Calculated properties

| Crystal | Space group | System | measured | Method | Remark | Result |
|---|---|---|---|---|---|---|
| monoclinic Ag1 Ga5 Te8 | C2 | - | - | r2SCAN+rVV10 | - | energy above hull 0.0 meV/atom; cohesive energy 3.10 eV/atom; density 5.71 g/cm³; formation energy with spin-orbit coupling -0.352 eV/atom |
| tetragonal CsAgCl2 | - | - | CsAgCl2 (Cmcm): volume = 29.84 Å³/atom (diffraction) | r2SCAN+rVV10 | - | volume 30.5 Å³ per atom |
| monoclinic S6 Si1 Zn4 | Cc | - | - | HSE06 | - | electronic permittivity 5.36; refractive index 2.32; birefringence 0.023; reflectance below the gap 0.157; electronic polarisability 30.7 Å³ per formula unit |
| hexagonal Mg1 Sm1 Tl1 | P-62m | - | - | r2SCAN + spin-orbit coupling | The undoped crystal's own electrons and holes change the coefficient by 10 μV/K or more up to 10²⁰ per cm³ at 300 K, up to 10²⁰ at 600 K and up to 10²¹ at 900 K, and the second set's often at heavier doping and lower temperature too. Those values, of which some even have their sign reversed, hang on the overlap, and on giving electrons and holes the same relaxation time. r2SCAN can close a real gap. In the DFT code and without spin-orbit coupling, HSE06 gives these bands no gap | undoped conductivity over relaxation time (a, 300 K) 12 ×10¹⁸ per Ω m s; undoped conductivity over relaxation time (a, 600 K) 14 ×10¹⁸ per Ω m s; undoped conductivity over relaxation time (a, 900 K) 17 ×10¹⁸ per Ω m s; undoped conductivity over relaxation time (c, 300 K) 37 ×10¹⁸ per Ω m s; undoped conductivity over relaxation time (c, 600 K) 41 ×10¹⁸ per Ω m s; undoped conductivity over relaxation time (c, 900 K) 50 ×10¹⁸ per Ω m s |
| TeSe2 | P-3m1 | holes | - | HSE06 + spin-orbit coupling | - | Seebeck coefficient at 900 K (doping 1e+18 per cm³) 10 μV/K; Seebeck coefficient at 900 K (doping 1e+19 per cm³) 106 μV/K; Seebeck coefficient at 900 K (doping 1e+20 per cm³) 311 μV/K; Seebeck coefficient at 900 K (doping 1e+21 per cm³) 168 μV/K |
| orthorhombic Fe1 Mg14 O16 Sr1 | Pmmm | - | - | r2SCAN+U | - | mean phonon frequency (Sr) 216 cm-1; mean phonon frequency (Mg) 319 cm-1; mean phonon frequency (Fe) 237 cm-1; mean phonon frequency (O) 414 cm-1 |
| monoclinic Cu2 Ge1 S4 Sr1 | C2 | at 300 K | - | r²SCAN | - | lattice thermal conductivity 0.86 W/(m K); isotopically pure lattice thermal conductivity 0.87 W/(m K); lattice thermal conductivity in 100 nm grains 0.71 W/(m K); lattice thermal diffusivity 0.48 mm²/s; isochoric heat capacity 1.79 MJ/(m³ K); heat capacity weighted anharmonic linewidth percent of frequency 6.0 |
| ZnAl2Te4 | P-42m | - | - | r2SCAN+rVV10 and r2SCAN | - | elastic constant (C11) 60.9 GPa; elastic constant (C12) 35.6 GPa; elastic constant (C13) 29.0 GPa; elastic constant (C33) 60.8 GPa; elastic constant (C44) 30.8 GPa; elastic constant (C66) 36.6 GPa |